Eu3B2O6 (C2/c)
functional: r2SCAN
calculated bandgap energy: 0.6 eV

Gd2S3-type Sc2O3 (Pnma)
functional: HSE06
calculated bandgap energy: 4.0 eV
measured: Sc2O3 (cubic, Ia-3): band gap = 6.0 eV

scandium bismuth oxide Sc9Bi5O5 (C2/m)
functional: r²SCAN+rVV10
calculated bandgap energy: 0.0 eV

LiMgBN2 (I-4m2)
functional: HSE06
calculated bandgap energy: 3.8 eV

RuO4 (I-43m)
functional: HSE06
calculated bandgap energy: 3.5 eV

SnAs2O5 (Pbcn)
functional: HSE06
calculated bandgap energy: 2.1 eV

AlSr2SbO6 (Fm-3m)
functional: HSE06
calculated bandgap energy: 4.1 eV

Be3SiPS2Cl3 (C222)
functional: HSE06
calculated bandgap energy: 4.0 eV

AlF3 (P6/mmm)
functional: r2SCAN
calculated bandgap energy: 8.7 eV
measured: AlF3 (R-3c): band gap = 11.0 eV (approximate value)

ordered Sn0.125Ge0.875 (P63mc)
functional: r2SCAN
calculated bandgap energy: 0.0 eV
measured: Sn0.125Ge0.875 (alloy, Fd-3m): band gap = 0.44 eV (film, 295 K, micro-photoluminescence peak of the direct band-edge emission)

PaHfMoRe3 (P63mc)
functional: r2SCAN
calculated bandgap energy: 0.0 eV

Ra2Ba2O(O2)3 (C2/m)
functional: HSE06
calculated bandgap energy: 4.1 eV